Formula  Symmetry  Case  Functional  Remark  Result  observed
CrB-type ZrSi  -  neutral hydrogen at an interstitial site, 24-atom cell, Si-rich  PET-OMat-S (machine-learned potential)  -  E_f 0.07 eV  -
NbVO₅  Cc, #9  -  DFT-PBEsol  -  bulk modulus 112 GPa  -
MgSn₃O₄  Amm2, #38  two-dimensional structure, 2 layers  PBEsol+D3  doubtful  electron affinity 3.42 eV  -
Ag₃As  P6₃/mmc, #194  -  DFT-PBE  -  volume 18.2 Å³ per atom  -
IrWO₅  Amm2, #38  -  DFT-PBE  -  density of states within about 0.2 eV of the Fermi energy 0.244 states/eV per atom  -
low cristobalite (SiO₂)  -  (001) surface plane, 8.8 Å film  HSE06@PBE  -  ionization potential (IP) 9.55 eV  SiO2 (amorphous): ionisation energy 9.4 eV
Cs₂Ga₂Br₃Cl₃  Fmm2, #42  -  DFT-PBEsol  -  volume 30.0 Å³ per atom  -
TiPtSe2Te2  Pm  -  PBE+D3(BJ)  -  a-axis length 5.939 Å; lattice parameter b 3.731 Å; length of lattice vector c 6.150 Å  -
MgGeSi₂N₄  I-4, #82  -  DFT (LDA)  -  formation energy from the elements -0.94 eV per atom  -
KNaAl₂Te₄  I422, #97  -  GW (G₀W₀@PBE)  -  computed energy band gap 2.43 eV  -
Mn₃MgC  Pm-3m, #221  -  DFT-r2SCAN  -  net magnetization 1.98 μB per atom  -
V2S2SeTe  P3m1  Sc substituting for V (next to 3 Se and 3 Te), 12.5% Sc  PBE+D3(BJ)  -  a-axis length 3.257 Å; length of lattice vector c 12.44 Å; average bond length at the dopant site (6 nearest neighbors) 2.708 Å; lattice volume change on a per-atom basis 2.406 %  -
ZnSiO₃  C2/m, #12  (100) surface plane, 11.8 Å film  DFT-PBE  -  mean NN distance 1.823 Å; extent of the slab's atomic coordinates along the surface normal 11.20 Å; separation of the closest pair of atoms 1.653 Å  -
TiVSi4  F222  (110) surface, 6.1 Å film  revPBE  -  density of states within about 0.2 eV of the Fermi energy 0.865 states/eV per atom  -
PdSn₄  Ccce, #68  (001) surface plane, 9.6 Å film  DFT-PBEsol  -  mean NN distance 2.691 Å; extent of the slab's atomic coordinates along the surface normal 8.555 Å; separation of the closest pair of atoms 2.658 Å  -
Mo₃SeS₅  -  two-dimensional structure  DFT-PBE  doubtful  ionization potential (IP) 5.97 eV  -
SnCdTe₂  R-3m, #166  neutral tin self-interstitial, 28-atom cell, from the pure elements  DFT-r2SCAN  doubtful: it includes the strain energy of another functional's geometry  E_f 2.48 eV  -
Bi₆Te₅SSe₃  -  two-dimensional structure  r2SCAN+D3(BJ)  doubtful: it includes the strain energy of another functional's geometry  formation energy from the elements -0.26 eV per atom  -
AlSb  F-43m  (110) surface, 6.6 Å film  DFT-HSE06  -  ionization potential (IP) 5.33 eV  ionisation energy 5.22 eV (single crystal, (110) face, 2e+17 carriers per cm³, 300 K, p-type, photoemission threshold)
Sr2HfTiO6  I4/m  (100) surface, 11.3 Å film  DFT-PBE  -  specific surface energy 1.00 J/m²  -
CdZn3Se4  Pmm2  I substituting for Se (next to 4 Zn), under +1.2% of biaxial strain in the (100) plane ({110} on the underlying cubic axes), 1 in 16  DFT-PBE  -  a-axis length 4.163 Å; lattice parameter b 8.386 Å; length of lattice vector c 5.931 Å; average bond length at the dopant site (4 nearest neighbors) 2.889 Å; lattice volume change on a per-atom basis 2.128 %  -
HgZnSSe  Pmm2  I substituting for Se, 1 in 8  DFT-PBEsol  -  computed E_gap (HOMO-LUMO) 0.000 eV  -
Sr₂Cl₂BrI  R3m, #160  (11-20) surface plane, 9.6 Å film  HSE06@PBE  -  electron affinity 2.56 eV  -
rutile VO₂  P4₂/mnm, #136  -  DFT-PBE  -  volume 10.0 Å³ per atom  volume 9.77 Å³/atom (diffraction)